crystal	space group	case	method	remark	result	measured
fluorite-type LuH<sub>2</sub>	-	-	r2SCAN	doubtful	density of states within about 0.4 eV of the Fermi level 0.165 states/eV per atom	-
rock-salt MgS	Fm-3m	-	PBEsol	-	lattice constant a 5.178 Å; density 2.696 g/cm³; mean distance to the nearest neighbour 2.589 Å; mean distance from S to its 6 nearest neighbours 2.589 Å	a = 5.2 Å (cubic, 298 K), density 2.68 g/cm³ (pycnometry)
InAl<sub>2</sub>N<sub>2</sub>As	I-4m2	-	PET-OMat-S (machine-learned potential)	-	shear modulus (Hill average) 49.67 GPa; Young's modulus (Hill average) 129.5 GPa; elastic constant C11 158.7 GPa; elastic constant C12 73.37 GPa; elastic constant C13 91.19 GPa; elastic constant C33 163.1 GPa	-
La<sub>4</sub>PTe<sub>3</sub>	Pm-3m	-	PET-OMAD-S (machine-learned potential)	-	formation energy -1.40 eV/atom	-
LuAuGe	P6<sub>3</sub>mc	-	PBEsol	-	Drude plasma energy (mean over directions) 1.686 eV; Drude plasma energy (in the basal plane) 1.863 eV; Drude plasma energy (along c) 1.260 eV; resistivity times mean free path, ρλ (mean over directions) 80.83 10⁻¹⁶ Ω m²; resistivity times mean free path, ρλ (in the basal plane) 68.85 10⁻¹⁶ Ω m²; resistivity times mean free path, ρλ (along c) 123.9 10⁻¹⁶ Ω m²	-
ordered AlP<sub>0.5</sub>As<sub>0.5</sub>	P-4m2	-	PBEsol	-	calculated smallest direct gap 1.329 eV	-
stishovite (SiO<sub>2</sub>)	P4<sub>2</sub>/mnm	uniaxially strained by -1% along [100]	non-SCC DFTB (tight binding)	-	energy relative to the unstrained cell 0.732 meV/atom; uniaxial stress, positive in tension -3.105 GPa	-
NiSe	P6<sub>3</sub>/mmc	keeping the NiS lattice	LDA	-	density of states within about 0.2 eV of the Fermi level 0.499 states/eV per atom; mean Fermi velocity 4.687 10⁵ m/s; largest spin moment on one atom 0.000 μB	-
CsBi<sub>2</sub>	Fd-3m	-	PBEsol	-	density 8.247 g/cm³; mean distance to the nearest neighbour 3.593 Å; lattice constant a 9.609 Å; mean distance from the Cs site to its 16 nearest neighbours 4.028 Å	a = 9.76 Å (C15 Cu2Mg type)
AgInTe2	I-42d	-	PBE	-	volume 34.9 Å³/atom	volume 33.02 Å³/atom (diffraction)
HfPtSi	F-43m	-	LDA	-	electron effective mass 1.07 m_e	-
c-BN	-	+3% biaxial (110) strain at constant perpendicular cell length	PBE+D3	-	calculated smallest direct gap 8.037 eV	BN (hexagonal (layered), P63/mmc): smallest direct gap 6.42 eV (film, 300 K, photocurrent excitation spectroscopy)